Computed values

We ran DFT (PBEsol) on S substituting for Se in YBiSe (P4/nmm) (25% S) (remark: doubtful: the k-mesh, or the interpolation on it, may be too coarse) and found that its mean density of states in a window of roughly ±0.4 eV centred on EF is 0.221 states/eV per atom.
Experiment gives undoped GeO2 (rutile, P42/mnm) a band gap of 4.6 eV (single crystal, spectroscopic ellipsometry). We ran HSE06 hybrid DFT on Rh substituting for Ge in rutile GeO2 (P42/mnm) (1 in 8) (remark: doubtful) and found that its calculated maximum gap around the Fermi energy is 1.630 eV.